First-principles data

HSE06 predicts that Rb₂Se₃ (space group Cmc2₁) has an optical dielectric constant of 4.55, a refr. index of 2.13, a birefringence δ of 0.558, a below-bandgap Fresnel reflectance of 0.131 and an electronic polarizability of 21.4 Å³ per formula unit.
r²SCAN and r²SCAN+rVV10 gives defect stannite ZnIn₂Se₄ (space group I4̄2m) an optical dielectric constant of 6.86, an ε_ionic of 3.49, a refr. index of 2.62, a birefringence δ of 0.010, a below-bandgap Fresnel reflectance of 0.200 and an electronic polarizability of 29.7 Å³ per formula unit. Experimentally, ZnIn2Se4 (I-4) has an electronic permittivity of 6.84 (film, nanostructure, transmittance and reflectance).